{"formula": "orthorhombic Ge1 Hf1 O8 Sn2", "sg": "#35", "xc": "HSE06@PBE", "theoretical minimum direct band gap [eV]": 3.844}
{"formula": "half-Heusler ScAuSn", "sg": "#216", "case": "ε_[001] = +3%, uniaxial", "xc": "CHGNet 0.3.0+D3(BJ) (machine-learned potential)", "remark": "without LO-TO splitting", "maximum zone-center phonon frequency (no LO-TO splitting) [1/cm]": 136}
{"formula": "C15 ZrCo2", "sg": "#227", "xc": "PBE", "remark": "doubtful", "net spin moment [Bohr magnetons per atom]": 0.11}
{"formula": "cubic Mn", "sg": "#229", "xc": "LDA (VWN)", "net spin moment [Bohr magnetons per atom]": 0.41}
{"formula": "Ga2PAs", "sg": "Cmm2", "case": "-3% uniaxial strain along [100]", "expt.": "GaP0.5As0.5 (alloy, F-43m): smallest direct gap 2.04 eV (polycrystal, 1e+17 carriers per cm³, 300 K, electroreflectance)", "xc": "LDA", "theoretical minimum direct band gap [eV]": 0.890}
{"formula": "orthorhombic Ag1 Mg1", "sg": "#63", "xc": "PET-MAD-S 1.6 (machine-learned potential)", "lowest zone-centre optic mode frequency (negative when imaginary) [1/cm]": 53.33}
{"formula": "monoclinic Ni1 Si4 Ti1 Zr2", "sg": "#6", "case": "ε_[010] = -2%, uniaxial", "xc": "PBE", "unit-cell edge length a [Å]": 5.222, "length of lattice vector b [Å]": 3.683, "c-axis lattice parameter [Å]": 6.502, "volumetric mass density [g/cm³]": 5.363, "mean NN distance [Å]": 2.498, "distance from zirconium to the closest atom in its first coordination shell [Å]": 2.682}
{"formula": "trigonal Ge1 Si4 Sn1", "sg": "#156", "case": "ε_[1-100] = +0.75%, uniaxial", "xc": "GFN1-xTB (tight binding)", "E_strain [meV per atom]": 0.339, "applied uniaxial stress (σ > 0 for tension) [GPa]": 0.633}
{"formula": "tetragonal ordered Zr0.5Ti0.5O2", "sg": "#115", "case": "at 20 gigapascals", "expt.": "Zr0.5Ti0.5O2 (alloy, Pbcn) at ambient pressure: band gap 3.65 eV (diffuse reflectance at room temperature)", "xc": "r2SCAN", "theoretical minimum direct band gap [eV]": 2.968}
{"formula": "tetragonal Cl3 Cs2 I3 Pb2", "sg": "#115", "case": "at 3 gigapascals", "xc": "PET-MAD-S 1.6 (machine-learned potential)", "cell volume per atom [Å³/atom]": 39.1}
{"formula": "rhombohedral ordered Ge0.5Si2.5N4", "sg": "#166", "xc": "PBEsol", "total (electronic + ionic) dielectric constant": 13.3}
{"formula": "ZrSiO4", "sg": "F-43m", "expt.": "ZrSiO4 (zircon, I41/amd): shear modulus 109 GPa (single crystal, 298 K, isotropic average, nonmetamict), Young's modulus 195 GPa (298 K)", "xc": "PBE", "Hill-averaged shear modulus GH [GPa]": 20.06, "isotropic Young's modulus in the Voigt–Reuss–Hill (VRH) scheme [GPa]": 56.53, "elastic tensor component C11 [GPa]": 120.8, "elastic tensor component C12 [GPa]": 94.34, "elastic tensor component C44 [GPa]": 26.51}